Simulation summary

La4Sc [R-3m] / HSE03 / average volume per atom: 35.5 Å3/atom
NiAs-type AlAs [P63/mmc], +1.2% biaxial strain in the (0001) plane / r2SCAN-L / average volume per atom: 18.4 Å3/atom [lab value: unstrained AlAs (F-43m): volume = 22.67 Å³/atom (diffraction)]
Sr3CaH8 [#139] / r2SCAN / average volume per atom: 15.8 Å3/atom
RbSbO2 [#15] / LDA (remark: doubtful: it relaxed to a cell whose proportions differ from the given one's by over 8%) / average volume per atom: 19.4 Å3/atom
HfNb2 [#65] / PBEsol / average volume per atom: 18.8 Å3/atom
Ni2SnO4 [#227] / rigid-ion Morse (force field) (remark: not the ground state) / average volume per atom: 11.3 Å3/atom
Pd3In [Pmmn] / HSE06 / average volume per atom: 16.0 Å3/atom
GaAlB3N5 [#160], under 10 GPa pressure / LDA / average volume per atom: 7.4 Å3/atom
SrCaBr2 [#166] / PBEsol / average volume per atom: 37.9 Å3/atom
InGaNBi [#156] / r2SCAN / average volume per atom: 23.6 Å3/atom
BeZn3S2Se2 [#160] / PBEsol / average volume per atom: 19.4 Å3/atom
LaRh2PtB [#123] / r2SCAN-L / average volume per atom: 16.1 Å3/atom